DFT results

According to PBEsol, Hg2STe (P-4m2) (on the lattice of Cd2STe) (remark: doubtful) has a C44 of 3.20 GPa, a Voigt-Reuss-Hill Poisson ratio ν_VRH of 0.446, a polycrystalline longitudinal sound velocity of 2.872 km s⁻¹, a transverse wave speed c_T in a polycrystalline solid of 0.899 km s⁻¹ and an elastic Debye temperature θ_D of 99.25 K.
At the PBEsol level, rock-salt ZnO (Fm-3m) (-1% biaxial strain in the (001) plane) shows a strain energy per atom of 1.580 meV atom⁻¹ and a mean in-plane stress (negative in compression) of -2.494 GPa.
At the PBE level, PtPdSi (P63/mmc) shows a cell volume per atom of 14.6 A^3/atom.
According to r²SCAN, monoclinic InB3Sb4 (Pm, monoclinic) has a density of states within about 0.2 eV of the Fermi energy of 0.143 states/eV per atom.
At the HSE06@PBE level, HfNF (P-1) (+2% biaxial strain in the (001) plane, other dimensions held) shows a calculated minimum direct band gap of 4.250 eV.
At the r²SCAN level, CrVO4-type PVO4 (Cmcm) (-2.25% biaxial strain in the (001) plane, other dimensions held) shows a net magnetic moment μ of 0.33 μ_B/atom.
At the PBE+rVV10L level, K2NaAsCl6 (Fm-3m) (at 1 GPa) shows a calculated minimum direct band gap of 3.287 eV.
According to PBEsol, B2 CoAl (Pm-3m) has a density of states within about 0.2 eV of the Fermi energy of 0.411 states/eV per atom, a Fermi velocity averaged over the Fermi surface of 3.245 10⁵ m/s and a ΔE relative to Cm of -241.4 meV atom⁻¹.
At the LDA level, Pb2TiNbO6 (P4/mmm) (remark: doubtful) shows a highest spin magnetic moment among all atomic sites of 0.000 Bohr magnetons.
According to PBEsol, orthorhombic MgCuH3F (Amm2, orthorhombic) has a ρ of 3.078 g/cm3, an average nearest-neighbor distance ⟨d_NN⟩ of 1.756 Å, a length of lattice vector a of 2.718 Å, a b lattice parameter of 6.319 Å, a length of lattice vector c of 6.904 Å and an average Cu-site bond length (first coordination sphere) of 1.677 Å.
At the MACE-MPA-0 (machine-learned potential) level, CuZn7O8 (Amm2) (remark: without LO-TO splitting) shows a highest Γ-point phonon frequency of 515 cm⁻¹.
According to RPBE, CsCl-type RuSi ((001) biaxial strain, ε = -1%) has a cell volume per atom of 12.6 A^3/atom.
According to GLLB-SC, InGa5N6 (Cm) has a m_e* of 0.16 m0.
At the PET-OMat-S (machine-learned potential) level, hexagonal CaPt5 (P6/mmm, hexagonal) ((11-20) biaxial strain, ε_∥ = +2%, ε_⊥ = 0) shows a strain energy per atom of 17.28 meV atom⁻¹ and a mean in-plane stress (negative in compression) of 7.104 GPa.
At the LDA level, tetragonal CdSnO2 (P4/nmm, tetragonal) shows a density of states within about 0.2 eV of the Fermi energy of 0.199 states/eV per atom.
According to LDA, tetragonal KScAg4O4 (I-4m2, tetragonal) (pressurized to 10 GPa) has a m_e* of 0.31 m0.
According to LDA, CuPt-ordered InGaSb2 (R3m) has a length of lattice vector a of 4.426 Å, a length of lattice vector c of 21.75 Å, a ρ of 5.780 g/cm3 and an average nearest-neighbor distance ⟨d_NN⟩ of 2.670 Å.
At the r²SCAN level, orthorhombic SiO2 (Cmcm, orthorhombic) ((100) biaxial strain, ε = -0.5%) (remark: doubtful) shows a hole conductivity effective mass (directional harmonic mean) of 2.048 m0.
At the PBEsol level, orthorhombic In4NAs2Sb (Pmm2, orthorhombic) shows a calculated VBM–CBM gap of 0.00 eV.
At the PET-OMat-S (machine-learned potential) level, wurtzite-derived MgGeN2 shows a cell volume per atom of 12.1 A^3/atom.
According to LDA, orthorhombic Sr3ZrHfTiO9 (Amm2, orthorhombic) ((100) biaxial strain, ε = -0.75%) has a cell volume per atom of 12.8 A^3/atom.
At the HSE06 level, 2H-Ge (pressurized to 3 GPa) shows a calculated VBM–CBM gap of 0.43 eV.
According to PBE, InGaAsSb (R3m) (+3.6% biaxial strain in the (0001) plane, other dimensions held) (remark: without LO-TO splitting) has a highest Γ-point phonon frequency of 192 cm⁻¹.
According to PBE, orthorhombic HfTiN (Cmmm, orthorhombic) has a heat of formation of -1.29 eV/atom.
According to RPBE, rhombohedral YSc2Ga2N5 (R3m, rhombohedral) has a m_e* of 0.43 m0.
At the PET-OMAD-S+D3(BJ) (machine-learned potential) level, orthorhombic SbSBr (Pnma, orthorhombic) ((010) biaxial strain, ε = -1%) shows a strain energy per atom of 0.800 meV atom⁻¹ and a mean in-plane stress (negative in compression) of -0.545 GPa.
According to PBE+D3(BJ), hexagonal MoNbS4 (P-6m2, hexagonal) ((0001) biaxial strain, ε = +1.2%) has a density of states within about 0.2 eV of the Fermi energy of 0.444 states/eV per atom, a strain energy per atom of 4.079 meV atom⁻¹ and a mean in-plane stress (negative in compression) of 2.982 GPa.
According to r²SCAN, rhombohedral Na2Hf3Cl8 (R3m, rhombohedral) has a length of lattice vector a of 7.052 Å, a length of lattice vector c of 20.72 Å, a ρ of 4.829 g/cm3, an average nearest-neighbor distance ⟨d_NN⟩ of 2.606 Å, a shortest Cl nearest-neighbour distance of 2.527 Å and a longest Cl–neighbour distance in the first coordination sphere of 2.817 Å.
At the PBEsol level, orthorhombic ordered Ta0.5Nb0.5P (Pmm2, orthorhombic) shows a longest Nb–neighbour distance in the first coordination sphere of 2.522 Å.
According to HSE06@PBE, 2H-WTe2 has a calculated minimum direct band gap of 1.532 eV.
According to PET-OMat-S+D3(BJ) (machine-learned potential), rhombohedral BiSbSe2Te (R3m, rhombohedral) has a bulk modulus B of 31 GPa. Experiment gives BiSbSe2Te (alloy, R-3m) a bulk modulus of 46.5 GPa (high-pressure X-ray diffraction).
At the GFN1-xTB (tight binding) level, trigonal Bi5AsSe4Te5 (P3m1, trigonal) shows a cell volume per atom of 27.3 A^3/atom.